Simulation summary

MS2 gives SrMn2As2 (P-3m1, No. 164) (remark: in its own antiferromagnetic order) a magnetic moment of 0.00 μB per atom.
r2SCAN0 predicts that C15 ScCo2 (remark: in its own antiferromagnetic order) has a magnetic moment of 0.00 μB per atom.
MS2 predicts that manganese phosphorus trisulfide (MnPS3) (C2/m, No. 12) (remark: in its own antiferromagnetic order) has a magnetic moment of 0.00 μB per atom.
PBE0 predicts that Ni2VGa (Fm-3m) has a magnetic moment of 0.07 μB per atom.
revPBE predicts that cobalt tantalate (CoTa2O6) (P4_2/mnm, No. 136) (remark: in its own antiferromagnetic order) has a magnetic moment of 0.00 μB per atom.
revPBE+D3 gives Sr2(VO)3(SeO3)5 (Pnma) (remark: in its own antiferromagnetic order) a magnetic moment of 0.00 μB per atom.
LAK gives CaMn2O4 marokite (remark: in its own antiferromagnetic order) a magnetic moment of 0.00 μB per atom.
revTPSS gives corundum-type V2O3 (R-3c) (remark: in its own antiferromagnetic order) a magnetic moment of 0.00 μB per atom.
r2SCAN+D3 predicts that Heusler Ru2MnSi (Fm-3m, No. 225) (remark: in its own antiferromagnetic order) has a magnetic moment of 0.00 μB per atom.
revPBE predicts that Cr3B4 (Immm) has a magnetic moment of 0.00 μB per atom.
r2SCAN+rVV10 predicts that cubic double perovskite Ba2YbTaO6 has a magnetic moment of 0.10 μB per atom.
r2SCAN gives C15 TaCo2 (Fd-3m, No. 227) a magnetic moment of 1.04 μB per atom.
HSE06+D3 predicts that half-Heusler MnNiSb (F-43m) has a magnetic moment of 1.37 μB per atom. Experimentally, it has a saturation moment per atom of 1.34 μB (C1b).
PBE0 predicts that L12 CrPt3 (Pm-3m, No. 221) (remark: in its own antiferromagnetic order) has a magnetic moment of 0.00 μB per atom. As measured, it has a saturation moment per atom of 0.545 μB (Cu3Au type, 0 K, ordered state).
B3LYP predicts that Co3Al2Si3O12 (Ia-3d, No. 230) (remark: in its own antiferromagnetic order) has a magnetic moment of 0.00 μB per atom.
rev-vdW-DF2 gives MoF5 (C2/m) a magnetic moment of 0.00 μB per atom.
LDA gives RbOs2O6 beta-pyrochlore a magnetic moment of 0.00 μB per atom.
revPBE gives potassium ferrite (KFeO2) (Pbca, No. 61) (remark: in its own antiferromagnetic order) a magnetic moment of 0.00 μB per atom.
vdW-DF-cx predicts that cattierite (cobalt disulfide) has a magnetic moment of 0.31 μB per atom. In the lab, CoS2 (Pa-3) shows a saturation moment per atom of 0.27 μB (pyrite, given as unpaired electrons per Co, saturation magnetization).
vdW-DF3-opt2 predicts that Eu3In2P4 (Pnnm, No. 58) has a magnetic moment of 2.32 μB per atom.
BLYP gives Heusler Ni2MnSn (Fm-3m, No. 225) a magnetic moment of 1.02 μB per atom. Measurements on it find a saturation moment per atom of 1.012 μB (saturation magnetisation).
optB88-vdW gives α-gadolinium dicarbide (remark: in its own antiferromagnetic order) a magnetic moment of 0.00 μB per atom.
r2SCAN0 gives ThMn12-type titanium beryllide a magnetic moment of 0.00 μB per atom.
revPBE predicts that Y3Fe5O12 (Ia-3d) has a magnetic moment of 0.25 μB per atom. When it is measured, the saturation moment per atom is 0.248 μB (garnet, 0 K).
r2SCAN+D4 predicts that NaYbP2S6 (P-1, No. 2) has a magnetic moment of 0.10 μB per atom.
vdW-DF-cx gives molybdenum tribromide (MoBr3) (Pmmn, No. 59) (remark: in its own antiferromagnetic order) a magnetic moment of 0.00 μB per atom.
HSEsol gives uranium monoxide (UO) (Fm-3m, No. 225) a magnetic moment of 1.08 μB per atom.
optB88-vdW predicts that CdCl2-type nickel chloride (R-3m, No. 166) (remark: in its own antiferromagnetic order) has a magnetic moment of 0.00 μB per atom.
r2SCAN predicts that hcp cobalt has a magnetic moment of 1.75 μB per atom. In experiments on it, the saturation moment per atom is 1.71 μB (298 K).
optB88-vdW predicts that EuIrGe3 (I4mm, No. 107) (remark: in its own antiferromagnetic order) has a magnetic moment of 0.00 μB per atom. In the lab, it shows a saturation moment per atom of 1.4 μB (single crystal, in a saturating field, high-field magnetization).
r2SCAN predicts that C40 NbSi2 (P6222) has a magnetic moment of 0.00 μB per atom.
BEEF-vdW predicts that C14 ScFe2 has a magnetic moment of 1.03 μB per atom. Experimentally, it has a net moment of 0.967 μB/atom (at 4.2 K, by magnetometry).